Simulation summary

When ZrVSn [P4/nmm] is calculated with DFT-r2SCAN, the V/N is 20 Å^3/atom.
When Au$_2$CuAl [P4/mmm] is calculated with DFT-PBEsol, the V/N is 15 Å^3/atom.
When LiFeF6 [P312] is calculated with PBEsol+U, the V/N is 11 Å^3/atom.
We ran GFN1-xTB (tight binding) on Ga$_3$BP$_4$ [P$\bar{4}$m2] (biaxial ε$_∥$ = +1.5%, (001) plane) and found that its V/N is 20 Å^3/atom.
When MgCuZnCdSe$_4$ [I$\bar{4}$] (2 GPa) is calculated with GAM, the V/N is 26 Å^3/atom.
We ran PET-OMat-S (machine-learned potential) on Ba$_2$LaSbO$_6$ [Fm$\bar{3}$m] and found that its V/N is 17 Å^3/atom.
Experiment gives Rh (Fm-3m) at ambient pressure a volume of 13.75 Å³/atom (diffraction). We ran DFT-r2SCAN on hcp Rh [P63/mmc] (at 4 GPa) and found that its V/N is 14 Å^3/atom.
We ran PET-OMat-S+D3(BJ) (machine-learned potential) on RbLiSe [P-6m2] and found that its V/N is 27 Å^3/atom.